{"formula": "VNiO4", "sg": "P2/c, monoclinic", "case": "at 3 GPa", "xc": "PET-OMat-S (machine-learned potential)", "volume [Å³/atom]": 10.0}
{"formula": "Bi2AuAgSr2", "sg": "P-4m2, tetragonal", "xc": "DFT (PBEsol)", "elastic constant C33 [GPa]": 81.35, "elastic constant C44 [GPa]": 18.71, "Poisson's ratio (Hill average)": 0.309, "longitudinal speed of sound in a polycrystal [km/s]": 2.999, "transverse speed of sound in a polycrystal [km/s]": 1.575, "elastic Debye temperature [K]": 170.0}
{"formula": "SnAgNi2", "sg": "Ama2, orthorhombic", "case": "at 4 GPa", "xc": "r2SCAN+rVV10", "density of states within about 0.2 eV of the Fermi level [states/eV per atom]": 0.592}
{"formula": "NiCoZr4Ge2Si2", "sg": "Cm, monoclinic", "xc": "DFT (PBEsol)", "volume [Å³/atom]": 16.0}
{"formula": "VAg2PO6", "sg": "C2/m, monoclinic", "case": "+2% biaxial strain in the (100) plane", "xc": "DFT (r2SCAN)", "remark": "doubtful", "mean electron effective mass [m_e]": 4.32}
{"formula": "In5PtHf", "sg": "P4/mmm, tetragonal", "xc": "r2SCAN+rVV10", "volume [Å³/atom]": 21.8}
{"formula": "PtPd5La2Si", "sg": "Cm, monoclinic", "xc": "DFT (r2SCAN)", "volume [Å³/atom]": 18.7}
{"formula": "In2ScB2N5", "sg": "Cm", "xc": "hybrid DFT (HSE06)", "computed band gap [eV]": 2.40}
{"formula": "MgCd2Zn2O5", "sg": "P1", "case": "Cm order", "xc": "hybrid DFT (HSE06)", "computed band gap [eV]": 1.97}
{"formula": "BNH5Br", "sg": "Cmc2_1, orthorhombic", "xc": "rev-vdW-DF2", "onset of strong absorption (10 per μm) [eV]": 5.718, "reflectance at 589 nm [%]": 8.136, "refractive index at 589 nm": 1.798, "extinction coefficient at 589 nm": 0.000, "refractive index at 193 nm": 2.240, "extinction coefficient at 193 nm": 0.319}
{"formula": "FeNa2H4", "sg": "Fmmm, orthorhombic", "case": "spins parallel", "xc": "DFT (PBEsol)", "net magnetic moment [μB/atom]": 0.14}
{"formula": "AgRh7", "sg": "Fm-3m, cubic", "xc": "DFT (PBEsol)", "density of states within about 0.2 eV of the Fermi level [states/eV per atom]": 1.568, "shear modulus (Hill average) [GPa]": 130.7, "Young's modulus (Hill average) [GPa]": 336.8, "elastic constant C11 [GPa]": 385.1, "elastic constant C12 [GPa]": 206.4, "elastic constant C44 [GPa]": 168.5}
{"formula": "Al4Ti", "sg": "I4/m, tetragonal", "xc": "DFT (PBEsol)", "elastic constant C33 [GPa]": 160.6, "elastic constant C44 [GPa]": 62.63, "Poisson's ratio (Hill average)": 0.302}
{"formula": "Mg3Au8", "sg": "C2/m, monoclinic", "xc": "AM05", "volume [Å³/atom]": 17.1}
{"formula": "Pb2In2KCs", "sg": "P4mm, tetragonal", "xc": "DFT (r2SCAN)", "remark": "doubtful: the k-mesh, or the interpolation on it, may be too coarse", "density of states within about 0.2 eV of the Fermi level [states/eV per atom]": 0.191}
{"formula": "C20H10N2", "sg": "P-1, triclinic", "case": "at 6 GPa", "xc": "r2SCAN+D3(BJ)", "remark": "without LO-TO splitting", "highest zone-center phonon frequency [cm-1]": 3291}
{"formula": "Ta2MgS4", "sg": "Imm2, orthorhombic", "case": "at 4 GPa", "xc": "hybrid DFT (HSE06)", "computed band gap [eV]": 0.56}
{"formula": "Ag3P (silver(I) phosphide)", "sg": "Pm-3m, cubic", "xc": "HISS", "remark": "without LO-TO splitting", "highest zone-center phonon frequency [cm-1]": 359}
{"formula": "Pt4NiCu3", "sg": "P4/mmm", "xc": "PET-OMat-S (machine-learned potential)", "volume [Å³/atom]": 13.7}
{"formula": "Al4Ga3Ba2Ge", "sg": "P-4m2, tetragonal", "case": "+1.5% biaxial strain in the (001) plane", "xc": "hybrid DFT (HSE06)", "density of states within about 0.2 eV of the Fermi level [states/eV per atom]": 0.186, "energy relative to the unstrained cell [meV/atom]": 3.397, "mean in-plane stress, positive in tension [GPa]": 1.552}
{"formula": "Al2Ga5InAs8", "sg": "C2, monoclinic", "xc": "SevenNet-0 (machine-learned potential)", "volume [Å³/atom]": 24.4}
{"formula": "GaPd2Sc", "sg": "Cmcm, orthorhombic", "xc": "HSE12s", "computed band gap [eV]": 0.00}
{"formula": "HfMg2PO6", "sg": "R3, rhombohedral", "xc": "DFT (r2SCAN)", "formation energy [eV/atom]": -2.73}
{"formula": "Cd3Ag2Au4", "sg": "C2/m, monoclinic", "case": "-2.4% biaxial strain in the (010) plane", "xc": "optB88-vdW", "density of states within about 0.2 eV of the Fermi level [states/eV per atom]": 0.315, "mean in-plane stress, positive in tension [GPa]": -2.410}
{"formula": "dhcp aluminium", "case": "+0.75% biaxial strain in the (0001) plane", "xc": "MS2", "volume [Å³/atom]": 16.5, "experiment": "unstrained Al (Fm-3m): volume = 16.60 Å³/atom (diffraction)"}
{"formula": "K2SrPbI6", "sg": "Fm-3m", "case": "on the lattice of K2CaPbI6", "xc": "DFT (PBEsol)", "computed smallest direct gap [eV]": 3.042}
{"formula": "Zn2HgMgTe2Se2", "sg": "P1, triclinic", "xc": "DFT (r2SCAN)", "volume [Å³/atom]": 28.1}
{"formula": "ZnCdMg2Te4", "sg": "Pm, monoclinic", "xc": "DFT (PBEsol)", "mean electron effective mass [m_e]": 0.11}
{"formula": "Ni5Pu", "sg": "P6/mmm, hexagonal", "case": "+0.5% biaxial strain in the (0001) plane", "xc": "DFT-LDA", "density of states within about 0.2 eV of the Fermi level [states/eV per atom]": 2.396, "spin polarisation near the Fermi level [%]": 79.40, "largest spin moment on one atom [μB]": 4.343, "energy relative to the unstrained cell [meV/atom]": 0.699, "mean in-plane stress, positive in tension [GPa]": 1.706}
{"formula": "Mg3Ni2Y", "sg": "P6/mmm, hexagonal", "xc": "r2SCAN-L", "volume [Å³/atom]": 18.3}
{"formula": "AgIn4", "sg": "I41/a", "xc": "DFT (r2SCAN)", "remark": "doubtful: it includes the strain energy of another functional's geometry", "formation energy [eV/atom]": -0.01}
{"formula": "CoAg8", "sg": "I4/mmm", "xc": "DFT (r2SCAN)", "volume [Å³/atom]": 16.8}